Calculated properties

| compound | space group | system | method | V/N [Å³/atom] | lab value |
|---|---|---|---|---|---|
| tetragonal Sc4CoCu3 | P4/mmm, No. 123 | -1.2% isotropic strain within the (001) plane | r2SCAN meta-GGA | 16.5 | - |
| monoclinic CoCuAl4 | C2/m, No. 12 | - | MACE-MPA-0 (machine-learned potential) | 13.5 | - |
| MnFe4Co4Ni | P4mm | - | MEAM (force field) | 11.5 | - |
| orthorhombic SnPbGe4Si10 | Amm2, No. 38 | - | r2SCAN meta-GGA | 22.5 | - |
| monoclinic Sb2AsS2 | C2/m, No. 12 | +1.5% isotropic strain within the (100) plane | DFT-LDA | 23.3 | unstrained Sb2AsS2 (C2/m): volume 24.04 Å³/atom (diffraction) |
| rhombohedral Cu6Si | R-3m, No. 166 | - | PET-OMAD-S (machine-learned potential) | 11.5 | - |
| orthorhombic La2Cd2Ge | Cmcm, No. 63 | - | MACE-MPA-0 (machine-learned potential) | 28.5 | - |
| Ni6AgAu | P4/mmm | no spin | HSE06 hybrid DFT | 12.2 | - |
| orthorhombic LiCuZnHfS4 | P222, No. 16 | +2% uniaxial deformation along [010] | PET-MAD-S 1.6 (machine-learned potential) | 20.5 | - |
| MgSc2HfN4 | P2/m | - | DFT (PBEsol) | 11.1 | - |
| Ti7Ni6 | R-3m | -0.75% biaxial strain in the (0001) plane | DFT (PBEsol) | 13.1 | - |
| orthorhombic SnSi5 | Fmm2, No. 42 | - | MACE-MPA-0 (machine-learned potential) | 23.9 | - |
| tetragonal CoNi2Ge | P4/mmm, No. 123 | - | SevenNet-l3i5 (machine-learned potential) | 11.3 | - |
| tetragonal Ag12Zn3Sn | P4/mmm, No. 123 | - | DFT (PBEsol) | 16.4 | - |
| Sb2S3 | Fddd | - | MACE-MPA-0 (machine-learned potential) | 29.0 | Sb2S3 (Pnma): volume 24.37 Å³/atom (diffraction) |
| orthorhombic Ti2MoGe6 | C222, No. 21 | - | DFT (PBEsol) | 15.2 | - |